Simulation summary

Hf₃Ru₃BP₂ [P6̄2m] / PET-OMat-S (machine-learned potential) / volume: 14 Å³ per atom
Hf₂TaSi₆ [C222] / SevenNet-0 (machine-learned potential) / volume: 16 Å³ per atom
ScHfP₂ [I4₁/amd] / PET-OMAD-S (machine-learned potential) / volume: 18 Å³ per atom
tetragonal SrC₂, -1.2% equibiaxial strain in (110) / vdW-DF-cx / volume: 18 Å³ per atom; vs observed: unstrained SrC2 (I4/mmm): volume 19.09 Å³/atom (diffraction)
V₄CrNi [P4/mmm] / LDA / volume: 12 Å³ per atom
TiRhCuSn [F-43m] / revTPSS / volume: 15 Å³ per atom
RbAgSe [P4/nmm] / PBEsol / volume: 27 Å³ per atom
MgCu₂GeSeTe₃ [Cm] / PBEsol / volume: 26 Å³ per atom
MgCd₂ZnTe₄ [Pmm2] / WC / volume: 32 Å³ per atom
BeHg₂Cd₂S₅ [Imm2] / r2SCAN / volume: 23 Å³ per atom
C54 TiGe2 [Fddd] / r2SCAN / volume: 16 Å³ per atom; vs observed: volume 15.97 Å³/atom (diffraction)
HfNb₂C₂ [Immm] / PBEsol / volume: 14 Å³ per atom
ScZr₂N₃ [P3̄m1] / PBEsol / volume: 12 Å³ per atom
In₆BiSbTe₄ [C2/m] / PBEsol / volume: 29 Å³ per atom
Ag₂ZnPbSe₄ [I4̄] / SevenNet-0 (machine-learned potential) / volume: 28 Å³ per atom
Ta₂Zr₂MoP₅ [P6̄m2] / r2SCAN / volume: 17 Å³ per atom
LaRu2Ge2N [Fmmm] / r2SCAN+rVV10+SOC / volume: 17 Å³ per atom
Na₃InP₂ [Ibam], -1% equibiaxial strain in (001) / PET-OMat-S (machine-learned potential) / volume: 25 Å³ per atom; vs observed: unstrained Na3InP2 (P21/c): volume 22.15 Å³/atom (diffraction)
Ba2ZnO3 [Immm] / PBEsol / volume: 17 Å³ per atom; vs observed: Ba2ZnO3 (C2/c): volume 17.36 Å³/atom (diffraction)
Ga3AlAsSb3 [Pmm2], -2.4% biaxial strain in the (100) plane / PBEsol / volume: 26 Å³ per atom
ScAlN2 [P3m1], +2% biaxial strain in the (11-20) plane / PET-MAD-S 1.6 (machine-learned potential) / volume: 13 Å³ per atom
epsilon-TaN [P6̄2m], 2 GPa / vdW-DF3-opt2 / volume: 11 Å³ per atom; vs observed: TaN (P-62m) at ambient pressure: volume 11.34 Å³/atom (diffraction)
RbTaSCl₄ [C2], -1% equibiaxial strain in (010) / PET-OMAD-S (machine-learned potential) / volume: 27 Å³ per atom
LiPbSb [P4/nmm] / r2SCAN / volume: 26 Å³ per atom
ZnMnO₃ [R3̄] / PBEsol / volume: 10 Å³ per atom
cubic Sr₂Si, +1.6% equibiaxial strain in (001) / r2SCAN / volume: 38 Å³ per atom; vs observed: unstrained Sr2Si (Pnma): volume 33.35 Å³/atom (diffraction)
CaMg₂Hg₂ [I4/mmm] / AM05 / volume: 24 Å³ per atom
K₂LaYO₄ [P2/m] / WC / volume: 17 Å³ per atom
Cu₂SiSe₃ [Imm2], 1 GPa / r2SCAN / volume: 20 Å³ per atom
Al₂Cu₂S₂TeSe [Cm] / MACE-MPA-0 (machine-learned potential) / volume: 21 Å³ per atom
CoPdO₂ delafossite / vdW-DF3-opt1 / volume: 10 Å³ per atom
galena (PbS) [Fm3̄m] / LDA / volume: 25 Å³ per atom; vs observed: volume 25.91 Å³/atom (150 K, diffraction)